Nb3Tc2Ru2Zn2 [I4/mmm] was studied in GGA-PBEsol, where its E_f equals -0.3 eV per atom.

Ti8Ga8Ac8Sr7BaO48 [No. 216] was studied in PBE0, where its E_f equals -3.1 eV per atom.

Al4Ga2Sb3As3 [No. 5] was studied in r2SCAN+rVV10, where its E_f equals -0.4 eV per atom.

Within HSEsol, TiZrBi2O7 [No. 76] is found to have an E_f of -2.4 eV per atom.

Within r²SCAN, Au3Sc [No. 139] is found to have an E_f of -0.6 eV per atom.

BeSrRb2I4Br2 [No. 36] was studied in r²SCAN, where its E_f equals -1.6 eV per atom.

RhRuMnV [No. 216] was studied in r²SCAN, where its E_f equals -0.4 eV per atom.

Within r2SCAN+rVV10, Os4Te3Se5 [No. 1] is found to have an E_f of -0.2 eV per atom.

Within HSE06+D3, BONH2 [No. 14] is found to have an E_f of -1.2 eV per atom.

Within optB86b-vdW, LaSbTe [No. 11] is found to have an E_f of -1.3 eV per atom.

Ir3AgO8 [No. 65] was studied in r²SCAN, where its E_f equals -0.7 eV per atom.

Fe3Mg2Si3N8 [No. 81] was studied in r²SCAN, where its E_f equals -0.8 eV per atom.

Sb2SiO5 [No. 15] was studied in r2SCAN+rVV10, where its E_f equals -2.0 eV per atom.

Ti2MoC2N [P63/mmc] was studied in r²SCAN, where its E_f equals -1.0 eV per atom.

Within rev-vdW-DF2, Pd4Na8TeS7 [No. 1] is found to have an E_f of -0.8 eV per atom.

InTlCa2 [No. 225] was studied in r²SCAN, where its E_f equals -0.6 eV per atom.

Co2Cr3CP [No. 227] was studied in r²SCAN, where its E_f equals -0.2 eV per atom.

Within r2SCAN+U, Ni4TaNb4Sb3O24 [P1] is found to have an E_f of -2.3 eV per atom.

Within r²SCAN, NiCu3Ga4Al4 [P-43m] is found to have an E_f of -0.2 eV per atom.

Within r²SCAN, Al6O3N4 [P63/mmc] is found to have an E_f of -2.2 eV per atom.

Zn2CdBeP4 [No. 4] was studied in r²SCAN, where its E_f equals -0.2 eV per atom.

OsRu2Re3B9 [No. 160] was studied in r²SCAN, where its E_f equals -0.3 eV per atom.

magnesium tetraphosphide [No. 92] was studied in r2SCAN+rVV10, where its E_f equals -0.4 eV per atom.

Measurements on GaSe (P-6m2) find a formation enthalpy of -159 kJ/mol (298 K). Within HSE06+D3, gallium selenide [No. 187] is found to have an E_f of -0.7 eV per atom.

Within r²SCAN, Sr3BN3 [No. 123] is found to have an E_f of -1.1 eV per atom.

Al2Ta3 [No. 65] was studied in r²SCAN, where its E_f equals -0.3 eV per atom.

Within r²SCAN, GaGe4As [No. 156] is found to have an E_f of -0.1 eV per atom.

Within r2SCAN+rVV10, MgTe5 [No. 5] is found to have an E_f of -0.3 eV per atom.

Within r²SCAN, Pr2BC2 [No. 139] is found to have an E_f of -0.4 eV per atom.

Mo3TiN [No. 129] was studied in r²SCAN, where its E_f equals -0.7 eV per atom.

Within r2SCAN+U, CdCuO2 [No. 123] is found to have an E_f of -0.9 eV per atom.

Cu2Sm3O6 [No. 139] was studied in r²SCAN, where its E_f equals -2.7 eV per atom.